DFT results

Compound	Space group	System	Theory	Remark	Result	experiment
Sc3IrO6	R-3	+1% biaxial strain in the (0001) plane	HSE06	-	calculated direct gap E_g,dir 3.844 eV	-
PbMgSe2	Pmc2_1	-	HSE06	-	E_form -0.92 eV/atom	-
Sr2LaNbO6	C2/m	-	vdW-DF2	doubtful	electron band mass 1.09 m_e	-
ZrNH	P4_222	-	r²SCAN	-	atomic volume 11.2 Å3/atom	-
BaZn2As2	P-3m1	(0001) biaxial strain, ε_∥ = +2%, ε_⊥ = 0	r²SCAN	-	median energy of optical transitions 3.430 eV; energy relative to the unstrained structure 7.799 meV/atom; mean biaxial stress (tension positive) 2.467 GPa	-
NiCu2Sn4	C2/m	-	PBEsol	-	E_form -0.12 eV/atom	-
CrAg5	C2/m	-	r²SCAN	-	atomic volume 17.2 Å3/atom	-
ordered Cs0.5Rb0.5BrCl2	R-3m	-	LDA	-	electron band mass 0.87 m_e	-
ordered TlCd0.5Zn0.5F3	Fm-3m	-	PET-MAD-S 1.6 (machine-learned potential)	-	atomic volume 15.4 Å3/atom	-
MoWSi2C4	P3m1	-	SCAN	doubtful: it includes the strain energy of another functional's geometry	E_form 0.19 eV/atom	-
W3Ir	Pm-3n	-	HSE06	-	density of electronic states g(E) within roughly 0.2 eV on either side of the Fermi level 0.616 states/eV per atom	-
ZnBiAlSeTe3	P1	-	r²SCAN	doubtful: it includes the strain energy of another functional's geometry	E_form -0.43 eV/atom	-
Tl2PbBr4	C2/m	-	PBEsol	-	harmonic average of the effective mass of holes over crystal directions 0.394 m_e	-
MgZrPdIn	F-43m	-	PET-OMat-S (machine-learned potential)	-	bulk modulus K 92 GPa	-
rock-salt vanadium nitride	-	-	PBEsol	-	density of electronic states g(E) within roughly 0.2 eV on either side of the Fermi level 0.791 states/eV per atom; Fermi-surface average of v_F 4.595 10⁵ m/s	-
Sc2CrNi9	P4/mmm	lattice fixed to that of Sc2CrPt9	PBEsol	-	calculated band-gap energy 0.00 eV	-
Mo2AuSe4	Fd-3m	on the lattice of Cr2AuSe4	N12	-	density of electronic states g(E) within roughly 0.4 eV on either side of the Fermi level 0.979 states/eV per atom; spin polarisation of the electronic states near the Fermi level 21.85 %; maximum site-projected spin moment 0.664 Bohr magnetons	-
ZrTiN2	C2/m	-	r²SCAN	-	atomic volume 10.8 Å3/atom	-
SrZnSSe	R3m	-	B1WC	-	atomic volume 22.2 Å3/atom	-
Au6NiBi	P4/mmm	-	AM05	doubtful: it includes the strain energy of another functional's geometry	E_form 0.08 eV/atom	-
Ti4FeRh	P4/mmm	-0.5% uniaxial strain along [110]	r²SCAN	-	atomic volume 14.6 Å3/atom	-
NbAg8	I4/mmm	-	r²SCAN	-	bulk modulus K 110 GPa	-
NpSn3	Pm-3m	biaxially strained by +3% in the (001) plane	LDA	-	atomic volume 23.9 Å3/atom	unstrained NpSn3 (Pm-3m): volume 24.77 Å³/atom (diffraction)
Mg4Hg3S6Se	R3m	-	PBEsol	-	E_form -0.85 eV/atom	-
Zr27O49	P3m1	biaxially strained by -0.8% in the (11-20) plane	HSE06	-	calculated band-gap energy 0.47 eV	-
Sr3ZnO4	Amm2	lattice fixed to that of Ba3ZnO4	r²SCAN	-	median energy of optical transitions 7.128 eV	-
MgScPt4Ga2	Amm2	-	PBEsol	-	density of electronic states g(E) within roughly 0.2 eV on either side of the Fermi level 0.353 states/eV per atom	-
Cd7Se5Te2	R3m	-	GW (G0W0 from r²SCAN)	-	calculated band-gap energy 0.98 eV	-
MnPtS2	R-3m	ferromagnetic (0001) sheets with alternating magnetization	r²SCAN	-	density of electronic states g(E) within roughly 0.4 eV on either side of the Fermi level 0.491 states/eV per atom; maximum site-projected spin moment 2.221 Bohr magnetons	-
TiFe2Al	P4/mmm	-1.5% biaxial strain in the (100) plane	r²SCAN	-	density of electronic states g(E) within roughly 0.2 eV on either side of the Fermi level 0.798 states/eV per atom; Fermi-surface average of v_F 2.151 10⁵ m/s; spin polarisation of the electronic states near the Fermi level -76.65 %; maximum site-projected spin moment 0.590 Bohr magnetons; energy relative to the unstrained structure 4.904 meV/atom; mean biaxial stress (tension positive) -4.943 GPa	-
FeNi4In5	P4/mmm	-	r²SCAN	doubtful	spin polarisation of the electronic states near the Fermi level -24.52 %	-
BScN2	P-3m1	-	HSE06	-	calculated direct gap E_g,dir 1.099 eV; harmonic average of the effective mass of holes over crystal directions 0.650 m_e	-